Simulation summary

1. monoclinic SnSi10C in No. 6, neutral missing Si atom (site 7 of 10), 48 atoms per supercell, pure elements as reference: DFT (LDA) (remark: doubtful: it includes the strain energy of another functional's geometry) E_f 3.50 eV
2. rhombohedral ordered Na0.8Li0.2I in No. 166, neutral missing I atom (site 1 of 3), 30 atoms per supercell, pure elements as reference: DFT-HSE06 E_f 3.74 eV
3. TiMo4S8Se2, atomically thin sheet: DFT-HSE06 theoretical largest energy gap near the Fermi level 0.792 eV, theoretical ε(lowest unoccupied) − ε(highest occupied) 0.187 eV
4. tetragonal TaMoN in No. 129, Ta-site Sn, 1-in-8 replacement: WC average DOS within approximately ±0.4 eV of the Fermi level 0.316 states/eV per atom
5. Ta3NiS6 in P6322, neutral Ta vacancy (site 1 of 2), 40-atom cell, from the pure elements: SevenNet-0 (machine-learned potential) E_f 3.63 eV
6. SiTe in C2, sheet, 3 layers: HSE06+D3 theoretical band gap 0.95 eV [expt.: bulk SiTe (amorphous): optical gap 1.24 eV (mobility edge to mobility edge transition, pump-probe reflectivity)]
7. rhombohedral ordered ZnS0.4Se0.2Te0.4 in No. 160, (11-20)-oriented surface, 6.0-Å-thick slab: DFT-PBEsol γ_surf 0.33 J m-2
8. tetragonal MnBi2Se4 in No. 141, neutral missing Se atom, 28-atom supercell: DFT-PBEsol largest host-atom relaxation distance 2.281 Å
9. Cs2Mn3Te4 in Ibam, neutral Te vacancy, 36-atom cell: DFT-r2SCAN (remark: not the ground state) net spin magnetization integrated over the cell 60 μB, largest single-site spin moment (m_max) 4.664 μB
10. alpha′-Ag3In in Pm-3m, (111) surface, 4.8 Å film: BEEF-vdW γ_surf 0.53 J m-2
11. rhombohedral LiNbO2 (lithium niobite) in No. 160, (11-20)-oriented surface, 5.8-Å-thick slab: HISS+SOC theoretical direct gap Eg,dir 0.964 eV
12. cubic Cs2PoI6 in No. 225: GAM average volume per atom 51.6 A^3/atom [expt.: volume 45.52 Å³/atom (diffraction)]